DFT results

According to r2SCAN, a neutral Ti vacancy in TiMoN [P3m1] (27-atom cell) has a N(E) within ~0.4 eV of EF of 0.497 states/eV per atom. According to optB88-vdW, the (10-10) face of Zr2NbN3 (zirconium niobium nitride) [P-3m1] (5.5 Å thick film) has an E_vac − EF of 4.00 eV. According to PBEsol, a (100)-oriented intermetallic Sc2Ni2In surface [P4/mbm] (7.1 Å thick film) has an E_vac − EF of 3.46 eV. According to r²SCAN+D3(BJ), the (110) face of BeSnP2 (beryllium tin phosphide) [I-42d] (9.5 Å thick film) has an electron affinity (EA) of 4.72 eV. According to PBE, the (010) surface of PdNiGe2 [P21/m] (7.1 Å film) has a N(E) within ~0.2 eV of EF of 0.494 states/eV per atom. According to PBEsol, Sb substituting for Se in a sheet of PtSe2 (4.17% Sb) (remark: doubtful) has an E_vac − EF of 5.48 eV. According to HSEsol, a film, in (10-10) orientation, of TaNb2N3 (tantalum niobium nitride) (t_film ≈ 7 Å, surface ∥ parent {11-20}_hex) has a computed band-gap energy of 0.00 eV. At the PBE level, AlB2-type MgB2 [P6/mmm] shows a N(E) within ~0.2 eV of EF of 0.235 states/eV per atom and an average Fermi velocity of 8.327 10⁵ m/s. According to PBEsol, LiNbO3 [P4mm] has a mean atomic volume of 12.4 Å³/atom. Experimentally, LiNbO3 (R3c) has a volume of 10.62 Å³/atom (300 K, diffraction). At the PBEsol level, Ni2Fe6As3P [Pm] shows a total magnetic moment per atom of 0.66 μB/atom. According to PBE, TaMoN2 [P-3m1] has an elastic stiffness c33 of 764.1 GPa and an elastic stiffness c44 of 259.8 GPa. According to LDA, a two-dimensional crystal of Mo4Te3SSe4 (remark: doubtful: it includes the strain energy of another functional's geometry) has a mixing enthalpy ΔH_mix with respect to MoSSe and MoTeSe in the same 2D structure of 4.930 meV atom⁻¹. According to HSE06, carbon incorporated on the nitrogen sublattice (site 4 of 4) in GeSi2N4 [R3m] (substitution level 1/16) has a computed largest gap near EF of 1.985 eV, a computed energy separation between the highest filled and lowest empty states of 0.000 eV, a net μ_spin per cell of 0.997 μ_B and a largest local magnetic moment (spin contribution) of 0.348 μ_B. At the PBEsol level, neutral antisite silicon on the germanium sublattice (site 2 of 3) in ordered Ge0.375Si0.625 [Pmm2] (supercell size: 32 atoms) shows a computed largest gap near EF of 0.334 eV and a computed energy separation between the highest filled and lowest empty states of 0.334 eV. At the PET-OMat-S (machine-learned potential) level, zinc incorporated on the nickel sublattice in C15 Ni2La (substitution level 1/16) shows a substitutional energy of 0.23 eV. According to r²SCAN+D3(BJ), Ge substituting for N in CuAu-ordered AlGaN2 [P-4m2] (1 in 16) has a net μ_spin per cell of 1 μ_B and a largest local magnetic moment (spin contribution) of 0.164 μ_B. At the r2SCAN level, phosphorus incorporated on the nitrogen sublattice (next to 1 Ti and 5 Zr) in ordered Zr0.75Ti0.25N [P4/mmm] (substitution level 1/16) shows a substitutional energy of 3.73 eV. According to PET-MAD-S 1.6 (machine-learned potential), As substituting for Si in WGeSi [I4mm] (1 in 9) has a substitutional energy of 0.86 eV. According to PBE+D3(BJ), a (001)-oriented rock-salt KF surface (8.1 Å thick film) (remark: doubtful: it includes the strain energy of another functional's geometry) has a surface energy γ of 0.32 J m⁻². According to PBEsol, LaRhSi3 (lanthanum rhodium silicide) [I4mm] has a cell parameter a of 4.239 Å and a lattice parameter c of 9.795 Å. As measured, it has a = 4.269, c = 9.836 Å (BaNiSn3-type tetragonal, 300 K, powder X-ray diffraction). According to PBE, a two-dimensional crystal of HfSSe [P3m1] (2-layer slab) has an electron affinity (EA) of 5.06 eV. At the PBEsol+D3(BJ) level, a (110)-oriented B1 ZnO surface (6.0 Å thick film) shows an electron affinity (EA) of 4.88 eV. Measurements on ZnO (wurtzite, P63mc) find an electron affinity of 4.35 eV. According to PBEsol, a (001)-oriented diamond-cubic Ge surface [Fd-3m] (10.0-Å-thick slab passivated with hydrogen) has a computed band-gap energy of 1.09 eV. According to PBE, the (110) surface of NbZrCN [P4/mmm] (6.7 Å film) (remark: doubtful: it includes the strain energy of another functional's geometry) has a surface energy γ of 1.38 J m⁻². At the r2SCAN level, oxygen incorporated on the nitrogen sublattice (site 3 of 6) in Ga5AlN6 (gallium aluminum nitride) [P3m1] (x_O = 16.7%) shows a computed largest gap near EF of 1.244 eV and a computed energy separation between the highest filled and lowest empty states of 0.000 eV. At the revPBE level, the (110) surface of zinc-blende CdTe [F-43m] (7.0 Å film) (remark: doubtful: it includes the strain energy of another functional's geometry) shows a surface energy γ of 0.14 J m⁻². According to PBE, a (100)-oriented ordered Hf0.5Zr0.5Al3 surface [I4mm] (8.0 Å thick film) has a N(E) within ~0.2 eV of EF of 0.495 states/eV per atom. According to r2SCAN, a (001)-oriented rock-salt CsBr surface [Fm-3m] (3.6 Å thick film) has an IP of 5.77 eV. Experimentally, CsBr (Pm-3m) has an ionisation energy of 7.29 eV (photoelectric threshold). At the WC level, the (110) face of InGa2P3 (indium gallium phosphide) [Cmc21] (3.9 Å thick film) (remark: doubtful: it includes the strain energy of another functional's geometry) shows a surface energy γ of 0.59 J m⁻². According to LDA, a two-dimensional crystal of SiH [P-3m1] (4-layer slab) has an IP of 5.25 eV. At the LDA level, aluminum incorporated on the germanium sublattice in FeCu2GeS4 [I-42m] (substitution level 1/4) (remark: not the ground state) shows a N(E) within ~0.4 eV of EF of 0.417 states/eV per atom, a spin polarization P close to the Fermi level of -38.33 %, a net μ_spin per cell of 16.09 μ_B and a largest local magnetic moment (spin contribution) of 3.082 μ_B. According to LDA, a two-dimensional crystal of TaWMo2S8 (tantalum tungsten molybdenum sulfide) [Cm] (2-layer slab) has a N(E) within ~0.2 eV of EF of 0.286 states/eV per atom.